Simulation summary

We ran r²SCAN on YZr3 (space group P4/mmm) and found that its resistivity times mean free path, ρλ (in the basal plane) is 13.12 10⁻¹⁶ Ω m² and its resistivity times mean free path, ρλ (along c) is 12.63 10⁻¹⁶ Ω m².

We ran HSE on CsNaHgS2 (space group I-4m2) and found that its volume is 28 Å³/atom.

We ran PET-OMat-S (machine-learned potential) on Pt2B (space group Pnnm) and found that its shear modulus (Hill average) is 51.76 GPa, its Young's modulus (Hill average) is 144.2 GPa, its Poisson's ratio (Hill average) is 0.394, its longitudinal speed of sound in a polycrystal is 4.205 km/s, its transverse speed of sound in a polycrystal is 1.762 km/s and its elastic Debye temperature is 250.3 K.

When AlInGa2O4F4 (space group Amm2) is calculated with GGA-PBEsol, the density is 4.812 g/cm³, the mean distance to the nearest neighbour is 1.889 Å, the lattice constant a is 3.877 Å, the lattice constant b is 6.765 Å, the lattice constant c is 11.08 Å and the mean distance from Ga to its 5 nearest neighbours is 1.909 Å.

We ran HISS+SOC on Ag2Zn2In2TeSe5 (space group P1) and found that its calculated band gap is 1.3 eV.

When TaAu (space group Pmmn) is calculated with PET-OMAD-S (machine-learned potential), the shear modulus (Hill average) is 49.35 GPa, the Young's modulus (Hill average) is 136.9 GPa, the Poisson's ratio (Hill average) is 0.387, the longitudinal speed of sound in a polycrystal is 3.825 km/s, the transverse speed of sound in a polycrystal is 1.644 km/s and the elastic Debye temperature is 214.3 K.

In the lab, unstrained Mn2CoGe (F-43m) shows a saturation moment per atom of 0.7475 μB (polycrystal, 5 K, SQUID). When Mn2CoGe (space group F-43m) (uniaxial strain ε = +0.75% along [001]) is calculated with r²SCAN, the magnetic moment is 2.2 μB/atom.

We ran r²SCAN on InAlAsBi (space group Pmmn) and found that its calculated band gap is 0.0 eV.

In the lab, SrBi2O6 (P-31m) at ambient pressure shows an optical gap of 1.93 eV (diffuse reflectance). We ran HSE on SrBi2O6 (space group P-31m) (under 12 GPa) and found that its calculated band gap is 3.0 eV.

We ran r²SCAN on CdGaSbSe (space group R3m) and found that its electron effective mass is 0.05 m_e.

We ran HSE on Al4CN2O (space group I-42m) and found that its calculated smallest direct gap is 3.618 eV.

When NaCdIrH6 (space group F-43m) is calculated with r²SCAN (remark: without LO-TO splitting), the highest zone-center phonon is 2140 cm-1.

We ran PET-OMAD-S (machine-learned potential) on Au2In3Sb (space group R3m) (remark: without LO-TO splitting) and found that its highest zone-center phonon is 129 cm-1.

When LuScAu2O6 (space group P2/m) (+1.5% biaxial strain in the (100) plane) is calculated with HSE, the volume is 14 Å³/atom.

We ran HSE on CdY4Zn2Al (space group R-3m) and found that its density of states within about 0.2 eV of the Fermi level is 0.577 states/eV per atom.

We ran PBEsol+DMFT on RuIn2 (space group P4/mmm) and found that its calculated band gap is 0.0 eV.

When InMoO4F (space group C2/m) is calculated with HSE, the calculated smallest direct gap is 5.571 eV.

We ran rMS-RPBEl on L12 ZrIr3 and found that its density of states within about 0.2 eV of the Fermi level is 0.668 states/eV per atom and its mean Fermi velocity is 5.206 10⁵ m/s.

When K3Lu3Se2S4 (space group C2/m) is calculated with r²SCAN, the volume is 26 Å³/atom.

When BaSrFe2Rh2P4 (space group C222) is calculated with rev-vdW-DF2, the volume is 18 Å³/atom.

When TiHfGaAl (space group Pmmm) (using the TiNbGaAl cell parameters) is calculated with HSE, the lowest optical phonon at the zone centre (negative if imaginary) is 164.6 cm⁻¹.

When AgCuF6 (space group R-3) (+2.4% biaxial strain in the (11-20) plane, other dimensions held) is calculated with HISS, the largest spin moment on one atom is 1.323 μB, the energy relative to the unstrained cell is 4.928 meV/atom and the mean in-plane stress, positive in tension is 2.535 GPa.

When ordered NbTe0.5Se1.5 (space group P3m1) is calculated with DFT-LDA, the density of states within about 0.2 eV of the Fermi level is 0.869 states/eV per atom.

When YZrB4 (space group P6/mmm) (2 + 2 superlattice) is calculated with r²SCAN, the resistivity at 300 K is 15 μΩ cm.

We ran HSE06+D3(BJ) on ordered Ga0.875Al0.125S (space group P3m1) and found that its calculated band gap is 2.0 eV.

We ran r2SCAN+rVV10 on Fe2GaB2 (space group Cmmm) (remark: doubtful: it includes the strain energy of another functional's geometry) and found that its formation energy is -0.2 eV/atom.

When FeAsO4 (P21/c) is measured, the ordered moment is 4.01 μB (for Fe, 4.2 K, time-of-flight neutron powder diffraction). We ran GGA-PBEsol on FeAsO4 (space group I41md) and found that its elastic constant C13 is 142.9 GPa, its elastic constant C33 is 570.5 GPa, its elastic constant C44 is 156.7 GPa, its largest spin moment on one atom is 0.834 μB, its Poisson's ratio (Hill average) is 0.270 and its longitudinal speed of sound in a polycrystal is 8.286 km/s.

We ran DFT-LDA on Sc2SbBi (space group P63/mmc) and found that its volume is 25 Å³/atom.

We ran r2SCAN+rVV10 on PbCd3Se4 (space group Cm) and found that its electron effective mass is 0.33 m_e.

We ran HSE on TaTi2Ru3 (space group P4/mmm) and found that its formation energy is -0.8 eV/atom.

We ran AK13 on antifluorite Mg2C and found that its mean electronic relative permittivity is 7.918, its long-wavelength refractive index (mean over directions) is 2.814 and its birefringence (extraordinary less ordinary index) is 0.000.

When CaSrSb2As2 (space group Pm) is calculated with GGA-PBEsol, the density of states within about 0.2 eV of the Fermi level is 0.276 states/eV per atom.